Crystal & Space group & Case & Method & Remark & Result & measured \\
\hline
orthorhombic calcium zirconate & Pnma, orthorhombic & - & DFT (r2SCAN) & - & calculated density 4.62 g/cm3; formation energy with respect to competing phases -20 meV/atom; E_coh 6.85 eV atom⁻¹ & density = 4.621 g/cm³ (perovskite type, X-ray cell volume) \\
AlSbO4 (aluminum antimonate) & C2/m, monoclinic & - & hybrid DFT (HSE06) & - & calculated VBM–CBM gap 4.19 eV & - \\
Li2W2O7 (lithium ditungstate) & P-1, triclinic & - & hybrid DFT (HSE06) & - & calculated smallest direct band-gap energy Eg,dir 5.17 eV; calculated E_gap with SO coupling 5.08 eV & optical gap = 4.03 eV (powder, absorption onset in UV-Vis diffuse reflectance), band gap = 4.03 eV (powder, UV-Vis diffuse reflectance) \\
Y8FeNi7Bi8 & F-43m, cubic & - & DFT (r2SCAN) & - & volume per atom 22.6 Å³ per atom & - \\
Ti15WS32 & R-3m, rhombohedral & - & r2SCANh & the magnetic order is undecided & magnetic moment per atom 0.02 Bohr magnetons per atom & - \\
Hf2MoTl & P4/mmm, tetragonal & - & DFT-PBEsol & - & magnetic moment per atom 0.00 Bohr magnetons per atom & - \\
Fe5In2Si & I4/mmm, tetragonal & - & DFT (r2SCAN) & - & formation energy per atom 0.10 eV atom⁻¹ & - \\
Cd3ZnTe4 & I-42m, tetragonal & (110) face & r2SCAN+rVV10 & - & specific surface energy 0.39 J/m^2 & - \\
Ag2CdGeTeSe3 & P1, triclinic & - & r2SCAN+rVV10 & - & formation energy per atom -0.30 eV atom⁻¹ & - \\
TaCu & P4/nmm, tetragonal & (103) face & r2SCAN+rVV10 & - & specific surface energy 2.67 J/m^2 & - \\
Y2TlPb3 & Amm2, orthorhombic & - & DFT (r2SCAN) & - & calculated density 9.85 g/cm3; formation energy with respect to competing phases 23 meV/atom; E_coh 3.59 eV atom⁻¹; N(EF) 0.58 per eV per atom & - \\
MgNi3B2 & P6422, hexagonal & - & DFT (r2SCAN) & - & bulk modulus B0 208 GPa & - \\
alpha-lanthanum sesquisulfide & - & (100) face & DFT (r2SCAN) & - & adsorption energy of intact N2 (r²SCAN) -0.22 eV & - \\
La2Si3O9 & P63/m, hexagonal & - & DFT (r2SCAN) & - & depth of the in-gap state of the self-trapped hole 2.06 eV; hole self-trapping energy 0.76 eV; O-centered hole polaron level depth 2.06 eV & - \\
YSi3 & I4/mmm, tetragonal & O_i center & DFT (r2SCAN) & - & O binding energy (one added atom) 3.57 eV; relaxation volume of one O interstitial 10.7 Å³; net cell magnetic moment change ΔM for one added O atom 0.00 μ_B & - \\
NaScSe2 & R-3m & - & r2SCAN+rVV10 & - & calculated density 4.16 g/cm3; formation energy with respect to competing phases -144 meV/atom; E_coh 4.53 eV atom⁻¹ & - \\
Ba2NiO4 & I4/mmm, tetragonal & - & DFT (r2SCAN) & - & formation energy per atom -2.09 eV atom⁻¹ & - \\
Zr6AlTe2 & P-62m, hexagonal & (21-30) face & DFT-PBEsol & - & specific surface energy 1.48 J/m^2 & - \\
ScRh2Cd & Fm-3m, cubic & (331) face & DFT (r2SCAN) & - & work function 4.07 eV & - \\
Zr2NiP & P21/m, monoclinic & - & DFT (r2SCAN) & - & Wulff shape elongation 1.02; Wulff shape flatness 1.01; average surface energy γ_avg of the Wulff particle 1.75 J/m^2; formation energy of a 5 nm nanoparticle -0.836 eV atom⁻¹; Wulff shape sphericity Ψ 0.89 & - \\
ThCo2Ge2 & I4/mmm, tetragonal & (103) face & DFT (r2SCAN) & - & work function 3.96 eV & - \\
Mn3WO6 & R3, rhombohedral & - & r2SCAN+U & - & magnetic moment per atom 0.50 Bohr magnetons per atom & - \\
Sr2Ti3O8 & C2/m, monoclinic & - & hybrid DFT (HSE06) & - & calculated VBM–CBM gap 4.55 eV & - \\
U3Co2Ni4 & P-1, triclinic & - & DFT (r2SCAN) & - & volume per atom 14.2 Å³ per atom & - \\